Calculated properties

According to PBE, NbMo intermetallic (Cmmm, no. 65) (remark: without LO-TO splitting) has a highest Γ-point phonon frequency of 240 cm⁻¹.
At the PBE level, HfZrN2 (P4/mmm) (remark: without LO-TO splitting) shows a highest Γ-point phonon frequency of 513 cm⁻¹.
According to PBEsol, LaScInN3 (lanthanum scandium indium nitride) (Imm2, no. 44) (cell parameters taken from YScInN3) (remark: without LO-TO splitting) has a highest Γ-point phonon frequency of 572 cm⁻¹.
According to SevenNet-0 (machine-learned potential), LiAuF6 (lithium gold fluoride) (R-3, no. 148) (biaxially strained by -1.6% in the (0001) plane) (remark: without LO-TO splitting) has a highest Γ-point phonon frequency of 572 cm⁻¹.
At the SevenNet-0 (machine-learned potential) level, C (Fd-3m) (remark: without LO-TO splitting) shows a highest Γ-point phonon frequency of 1102 cm⁻¹. In the lab, it shows a highest zone-centre phonon of 1332 cm⁻¹ (diamond, single crystal, T2g, Raman).
According to SCC-DFTB (tight binding), hexagonal diamond Si (biaxially strained by +4.5% in the (0001) plane) (remark: without LO-TO splitting) has a highest Γ-point phonon frequency of 493 cm⁻¹. Measurements on unstrained Si (4-layer polytype, P63/mmc) find a highest zone-centre phonon of 516 cm⁻¹ (powder, Raman at room temperature).
According to BLYP, rock-salt LiCl (+2% [111] uniaxial strain) (remark: without LO-TO splitting) has a highest Γ-point phonon frequency of 108 cm⁻¹. As measured, LiCl (Fm-3m) has a highest zone-centre phonon of 201 cm⁻¹ (film, far-infrared transmission).
According to SevenNet-0 (machine-learned potential), Zn3SSe2 (I-4m2, no. 119) (remark: without LO-TO splitting) has a highest Γ-point phonon frequency of 263 cm⁻¹.
At the PBE level, TaP (tantalum phosphide) (P-6m2, no. 187) (cell parameters taken from MoP) (remark: without LO-TO splitting) shows a highest Γ-point phonon frequency of 415 cm⁻¹. Experiment gives unstrained TaP (I41md) a highest zone-centre phonon of 411 cm⁻¹ (single crystal, Raman at room temperature).
According to PBEsol, InScO3 (indium scandium oxide) (P3m1, no. 156) (remark: without LO-TO splitting) has a highest Γ-point phonon frequency of 559 cm⁻¹.
At the LDA level, Ga3PAsSb (P3m1) (remark: without LO-TO splitting) shows a highest Γ-point phonon frequency of 359 cm⁻¹.
At the PBEsol level, Ga2In2NAs3 (Pm, no. 6) (remark: without LO-TO splitting) shows a highest Γ-point phonon frequency of 484 cm⁻¹.